{"compound": "V3InO6", "space_group": "No. 146", "method": "PET-OMat-S (machine-learned potential)", "K0 [GPa]": 186}
{"compound": "MoIrSi", "space_group": "F-43m", "method": "DFT-PBEsol", "K0 [GPa]": 237}
{"compound": "PdS", "space_group": "No. 186", "method": "DFT-PBE", "K0 [GPa]": 82}
{"compound": "CuAu-I-type Ga2SbAs", "method": "DFT-PBEsol", "K0 [GPa]": 59}
{"compound": "Sn5Si9", "space_group": "No. 160", "method": "PET-OMAD-S (machine-learned potential)", "K0 [GPa]": 64}
{"compound": "pyrite FeS2", "space_group": "Pa-3", "method": "PET-MAD-S 1.6 (machine-learned potential)", "K0 [GPa]": 156, "lab value": "bulk modulus 143 GPa (pyrite, from single-crystal elastic constants)"}
{"compound": "Co", "space_group": "Fm-3m", "method": "DFT-PBEsol", "K0 [GPa]": 240, "lab value": "bulk modulus 182 GPa (300 K)"}
{"compound": "half-Heusler ScNiBi", "space_group": "F-43m", "method": "WC", "K0 [GPa]": 102}
{"compound": "Ti2TaCo3", "space_group": "No. 8", "method": "PET-OMat-S (machine-learned potential)", "K0 [GPa]": 167}
{"compound": "Pt4Ni4Ge3Si5", "space_group": "Pm", "method": "MACE-MPA-0 (machine-learned potential)", "K0 [GPa]": 154}
{"compound": "Ge3SiC", "space_group": "R3m", "method": "GFN1-xTB (tight binding)", "K0 [GPa]": 85}
{"compound": "fcc Au", "method": "DFT-PBE", "K0 [GPa]": 138, "lab value": "bulk modulus 171 GPa (fcc, 298 K, from elastic constants)"}
{"compound": "ZrGeO4", "space_group": "P-421m", "method": "DFT-PBEsol", "K0 [GPa]": 212, "lab value": "ZrGeO4 (I41/a): bulk modulus 238 GPa"}
{"compound": "Mg2HgS2Se", "space_group": "Cm", "method": "DFT-r2SCAN", "K0 [GPa]": 56}
{"compound": "MgPb3", "space_group": "No. 221", "method": "DFT-PBEsol", "K0 [GPa]": 47}
{"compound": "TaRuCoAl", "space_group": "No. 99", "method": "PET-OMat-S (machine-learned potential)", "K0 [GPa]": 200}
{"compound": "Mo3InS3", "space_group": "No. 176", "method": "PET-OMAD-S (machine-learned potential)", "K0 [GPa]": 39}
{"compound": "NiCuAl2", "space_group": "Imm2", "method": "PET-OMat-S (machine-learned potential)", "K0 [GPa]": 119}
{"compound": "LiRhO2", "space_group": "No. 166", "system": "cell parameters taken from LiCoO2", "method": "MACE-MPA-0 (machine-learned potential)", "K0 [GPa]": 239}
{"compound": "AgCuAl", "space_group": "No. 107", "method": "PET-OMat-S (machine-learned potential)", "K0 [GPa]": 107}
{"compound": "In3PAsSb", "space_group": "Cm", "method": "PET-OMat-S (machine-learned potential)", "K0 [GPa]": 45}
{"compound": "TiWCu2", "space_group": "No. 123", "method": "PET-OMat-S (machine-learned potential)", "K0 [GPa]": 168}
{"compound": "PbGeSi14", "space_group": "No. 111", "method": "GFN1-xTB (tight binding)", "K0 [GPa]": 77}
{"compound": "Ni6SbS2", "space_group": "No. 107", "method": "MACE-MPA-0 (machine-learned potential)", "K0 [GPa]": 127}
{"compound": "Sn4C3Ge", "space_group": "No. 115", "method": "PET-OMAD-S (machine-learned potential)", "K0 [GPa]": 99}
{"compound": "KAlZr2O6", "space_group": "No. 225", "method": "MACE-MPA-0 (machine-learned potential)", "K0 [GPa]": 138}
{"compound": "Y4AgHg2Ga", "space_group": "No. 166", "method": "DFT-PBEsol", "K0 [GPa]": 74}
{"compound": "Mg3CdCo2Te6", "space_group": "Pm", "method": "SevenNet-l3i5 (machine-learned potential)", "K0 [GPa]": 34}
{"compound": "InAl3Sb2As2", "space_group": "No. 38", "system": "cell parameters taken from GaAl3Sb2As2", "method": "MACE-MPA-0 (machine-learned potential)", "K0 [GPa]": 71}
{"compound": "FeCoPtNi", "space_group": "No. 47", "method": "EAM (force field)", "K0 [GPa]": 185}
{"compound": "fcc Cu", "method": "SevenNet-0 (machine-learned potential)", "K0 [GPa]": 143, "lab value": "bulk modulus 140 GPa (293 K, soft)"}
{"compound": "Cu2GaAlO4", "space_group": "P-3m1", "method": "DFT-PBEsol", "K0 [GPa]": 174}